Calculated properties

Sc2InN3 in I4/mmm, #139, (001) plane strained biaxially by +1.5% / GGA-PBEsol / V/N 11.9 A^3/atom
Cd2SeS in P-4m2, #115 / GGA-PBEsol / V/N 26.5 A^3/atom
B11 TiAg in P4/nmm, #129 / GGA-PBEsol / a-axis length 2.876 angstrom / c-axis lattice parameter 8.033 angstrom / mass per unit volume 7.782 g/cm3 / ⟨d_NN⟩ 2.822 angstrom; vs lab value: a = 4.11 Å (tP4)
CaScGeH in P-6m2, #187 / LDA / V/N 18.1 A^3/atom
O3-NaRhO2 in R-3m / SCAN / formation energy per atom -1.47 eV atom⁻¹
face-centered cubic palladium / GGA-PBE / V/N 15.4 A^3/atom; vs lab value: volume 14.75 Å³/atom (diffraction)
titanium monosulfide in P-6m2, #187 / GGA-PBEsol / V/N 14.3 A^3/atom; vs lab value: TiS (R-3m): volume 14.86 Å³/atom (diffraction)
ScYN2 in R3m, #160 / GGA-PBEsol (remark: without LO-TO splitting) / ω_max(Γ) 594 cm⁻¹
AgCuAl in P3m1, #156 / r²SCAN / θ_D from elastic constants 309.6 K
hexagonal lanthanum oxysulfide, under 2 GPa / PET-OMat-S+D3(BJ) (machine-learned potential) / V/N 19.1 A^3/atom; vs lab value: La2O2S (P-3m1) at ambient pressure: volume 19.70 Å³/atom (diffraction)
hafnium indium carbide MAX phase / GGA-PBEsol / mass per unit volume 11.66 g/cm3 / ⟨d_NN⟩ 2.468 angstrom / a-axis length 3.289 angstrom / c-axis lattice parameter 14.71 angstrom / ⟨d⟩ from the Hf site to its 3 NNs 2.253 angstrom; vs lab value: density 11.57 g/cm³ (theoretical density from lattice parameters), a = 3.31 Å (powder, X-ray diffraction)
B2NP in P-4m2, #115 / GFN1-xTB (tight binding) / electron effective mass 0.97 mₑ
Be3ZnSe4 in P-43m, #215 / GGA-PBEsol / shear sound speed (polycrystalline) 3.096 km s⁻¹ / θ_D from elastic constants 389.3 K
CaMg2N2 in P-3m1, -2.4% biaxial strain in the (0001) plane / GGA-PBEsol / calculated minimum direct energy gap 2.246 eV; vs lab value: unstrained CaMg2N2 (trigonal P-3m1): band gap 3.2 eV (powder, 300 K, diffuse reflectance)
vacancy-ordered double perovskite cesium hexachlorotungstate(IV) / WC / DOS within ~0.2 eV of E_F 1.370 states/eV per atom
W3Re2 in R-3m, #166 / GGA-PBEsol / elastic constant C33 591.2 GPa / elastic constant C44 150.9 GPa / polarization-averaged intraband plasma energy 7.938 eV / ħω_p,ab 8.134 eV / Drude ħω_p (c-axis component) 7.532 eV / ρ × λ (directional average) 6.025 10⁻¹⁶ Ω m²